Computed values

Crystal  Space group  System  Theory  Result  lab value
Ruddlesden-Popper Sr₂SnO₄  I4/mmm, #139  +2.4% biaxial strain in (100), no Poisson relaxation  SevenNet-0 (machine-learned potential)  strain energy Es 15.09 meV per atom; direction-averaged in-plane stress σip (positive for tension) 6.186 GPa  -
MnNbAs2  P-3m1  -  PBE  V/N 16.9 Å³ per atom  -
trigonal ZrMoN₂  P-3m1, #164  -  HSE06  computed VBM–CBM gap 0.00 eV  -
trigonal In₅GaP₅Sb  P3m1, #156  -  PBEsol  arithmetic mean of the Voigt and Reuss shear moduli 29.35 GPa; E_VRH 76.07 GPa; elastic stiffness c11 103.2 GPa; elastic stiffness c12 43.59 GPa; elastic stiffness c13 34.37 GPa; elastic stiffness c33 128.4 GPa  -
NiAs-type MoN  P63/mmc  +1% biaxial strain in the (0001) plane  PBEsol  electronic DOS in a window of about ±0.2 eV centered on the Fermi energy 0.459 states/eV per atom; average Fermi velocity 6.983 10⁵ m/s; strain energy Es 3.974 meV per atom; direction-averaged in-plane stress σip (positive for tension) 6.667 GPa  -
trigonal ordered In₀.₇₅Ga₀.₂₅Se  P3m1, #156  -  PBE+D3(BJ)  direction-averaged hole mass mh (harmonic mean) 0.119 m0; arithmetic mean of the Voigt and Reuss shear moduli 14.94 GPa; E_VRH 37.94 GPa; elastic stiffness c11 67.47 GPa; elastic stiffness c12 21.17 GPa  -
Hf₆S₁₀TeSe  -  two-dimensional (2D) nanosheet  PBE  E_vac − E_VBM 5.69 eV  -
trigonal InGaAl₄N₆  P3m1, #156  (0001)-plane biaxial strain: +0.75%  PET-OMat-S (machine-learned potential)  strain energy Es 1.565 meV per atom; direction-averaged in-plane stress σip (positive for tension) 2.820 GPa  -
GaAlBi2  P-4m2  -  WC  V/N 31.8 Å³ per atom  -
YHfRu2  P4/mmm  -3.6% biaxial strain in the (001) plane  MACE-MPA-0 (machine-learned potential)  V/N 17.7 Å³ per atom  -
CaCo3VO8  R-3m  -  r2SCAN  largest single-site spin moment (m_max) 0.020 Bohr magnetons  -
L10 NiFe  P4/mmm, #123  -  r2SCAN  total magnetic moment per atom 1.76 μ_B/atom  Fe0.5Ni0.5 (alloy, Fm-3m): saturation moment per atom = 1.65 μB (magnetisation)
rhombohedral Ta₈C₅  R-3m, #166  under uniaxial strain of -1.5% in the [0001] direction  MACE-MPA-0 (machine-learned potential)  V/N 12.9 Å³ per atom  -
tetragonal Ag₆InSn  P4/mmm, #123  -  MACE-MPA-0 (machine-learned potential)  V/N 19.3 Å³ per atom  -
rhombohedral ordered AlP₀.₅Sb₀.₅  R3m, #160  (0001)-plane biaxial strain: +1%  HSE06@PBE  computed direct gap Eg,dir 0.990 eV  -
rhombohedral Ga₇N₄P₃  R3m, #160  under uniaxial strain of +3% in the [0001] direction  PET-OMAD-S (machine-learned potential)  V/N 15.0 Å³ per atom  -